r2SCAN predicts that oxygen-site carbon in α-lead dioxide (substitution level 1/16) has a length of lattice vector a of 5.286 angstrom, a lattice constant b of 6.508 angstrom, a lattice parameter c of 5.492 angstrom, a ⟨d_NN⟩ (dopant site, 3-fold coordination) of 2.065 angstrom and an atomic volume change ΔΩ/Ω_0 of 14.43 %.
r2SCAN gives rubidium-site barium in Cd1 Cl6 Rb2 Sn1 in #148 (substitution level 1/8) a length of lattice vector a of 7.671 angstrom, a lattice parameter c of 18.11 angstrom, a ⟨d_NN⟩ (dopant site, 9-fold coordination) of 3.355 angstrom and an atomic volume change ΔΩ/Ω_0 of 1.111 %.
r2SCAN predicts that Pt substituting for Fe in Cr6MnFe in P4/mmm (1 in 4) (remark: doubtful: the cells may be in different spin or electronic states, so their differences needn't come from the stated change) has a length of lattice vector a of 4.206 angstrom, a lattice parameter c of 5.946 angstrom and an atomic volume change ΔΩ/Ω_0 of 2.601 %.
r2SCAN predicts that nitrogen-site chlorine (3-fold site) in Ba1 Hf3 N4 in #194 (substitution level 1/24) has a length of lattice vector a of 3.288 angstrom, a lattice parameter c of 23.54 angstrom, a ⟨d_NN⟩ (dopant site, 3-fold coordination) of 2.597 angstrom and an atomic volume change ΔΩ/Ω_0 of 2.300 %.
r2SCAN predicts that Ge substituting for Nb in NbAu2 in P6/mmm (1 in 9) has a length of lattice vector a of 4.676 angstrom, a lattice parameter c of 2.743 angstrom, a ⟨d_NN⟩ (dopant site, 14-fold coordination) of 2.996 angstrom and an atomic volume change ΔΩ/Ω_0 of 0.598 %.
r2SCAN gives tantalum-site zirconium (site 1 of 2) in C1 N4 Ta3 V2 in #187 (substitution level 1/12) a length of lattice vector a of 2.901 angstrom, a lattice parameter c of 13.92 angstrom, a ⟨d_NN⟩ (dopant site, 6-fold coordination) of 2.252 angstrom and an atomic volume change ΔΩ/Ω_0 of 0.713 %.
HSE06 gives Sc6Al2PO11 in P1 (middle pair) a length of lattice vector a of 8.540 angstrom, a lattice constant b of 8.551 angstrom, a lattice parameter c of 8.602 angstrom and a minimum P–P separation of 2.199 angstrom.
Measurements on PuBi (Fm-3m) find a = 6.35 Å (X-ray diffraction) and a density of 11.62 g/cm³ (fcc). PBEsol predicts that rocksalt plutonium monobismuthide (remark: not the ground state) has a length of lattice vector a of 6.303 angstrom, a crystal density of 12.02 g/cm^3, a mean nearest-neighbour distance of 3.152 angstrom and an average distance from Bi to its 6 nearest neighbors of 3.152 angstrom.